| Formula | Space group | System | measured | Method | Remark | Magnetic moment [μB per atom] |
|---|---|---|---|---|---|---|
| CoGdNi4 | Cmmm | - | - | r2SCAN | - | 1.71 |
| CuAl2-type chromium diantimonide | - | (101) facet, 8.5 Å thick film | - | PBEsol | - | 0.74 |
| cobalt aluminide | - | (001)-oriented film, ~12 Å thick, indexed on the ordered crystal's axes | - | optB86b-vdW | - | 0.16 |
| AlCr2O6V | R3 | - | - | PBE | not the ground state | 0.80 |
| L12 Ni3Pd | - | - | Ni0.75Pd0.25 (alloy, Fm-3m): saturation moment per atom 0.59 μB | LDA | - | 0.59 |
| CuCrS2 | R3m | - | - | SCAN | - | 0.75 |
| iron diantimonide | Pnnm | (010) facet, 6.5 Å thick film | - | PBE | - | 0.48 |
| ordered CrAs0.5Sb0.5 | Pmn21 | (100) facet, 3.6 Å thick film | - | PBEsol | - | 1.33 |